{"compound": "Ru₂ErSi₂", "space_group": "No. 139", "method": "DFT-r2SCAN", "volume per atom [Å^3/atom]": 16.3, "measured": "volume 15.91 Å³/atom (diffraction)"}
{"compound": "NdTeCl", "space_group": "No. 129", "method": "DFT-HSE06", "volume per atom [Å^3/atom]": 27.2}
{"compound": "rhombohedral Lu6MoO12", "space_group": "R-3", "method": "DFT-r2SCAN", "volume per atom [Å^3/atom]": 12.7}
{"compound": "Au₇Pd₂V₆N₃", "space_group": "No. 164", "method": "DFT-r2SCAN", "volume per atom [Å^3/atom]": 13.7}
{"compound": "Pd₄Mo₃", "space_group": "No. 148", "method": "DFT-r2SCAN", "volume per atom [Å^3/atom]": 15.2}
{"compound": "CuCo₉Cs₅As₁₀", "space_group": "No. 2", "method": "DFT-r2SCAN", "volume per atom [Å^3/atom]": 22.3}
{"compound": "Be₄CuO₅", "space_group": "No. 115", "method": "r2SCAN+U", "volume per atom [Å^3/atom]": 7.6}
{"compound": "Ni₄Si", "space_group": "No. 87", "method": "DFT-r2SCAN", "volume per atom [Å^3/atom]": 10.4}
{"compound": "HfMgN₂", "space_group": "No. 141", "method": "DFT-r2SCAN", "volume per atom [Å^3/atom]": 11.2}
{"compound": "SnY₂Te₄", "space_group": "No. 166", "method": "r2SCAN+rVV10", "volume per atom [Å^3/atom]": 34.0}
{"compound": "AgSi₂SbAs₂", "space_group": "No. 36", "method": "HSE06+D3", "volume per atom [Å^3/atom]": 23.1}
{"compound": "Bi5V3O15", "space_group": "P1", "method": "r2SCAN+U", "volume per atom [Å^3/atom]": 14.2}
{"compound": "Na₉Be₃B₁₁O₂₄", "space_group": "No. 146", "method": "DFT-r2SCAN", "volume per atom [Å^3/atom]": 11.5}
{"compound": "NiHgO₃", "space_group": "No. 148", "method": "r2SCAN+U", "volume per atom [Å^3/atom]": 11.4}
{"compound": "Y3Se4", "space_group": "Cmmm", "method": "DFT-r2SCAN", "volume per atom [Å^3/atom]": 27.0}
{"compound": "Hg₃CuPd₅", "space_group": "No. 65", "method": "DFT-r2SCAN", "volume per atom [Å^3/atom]": 16.3}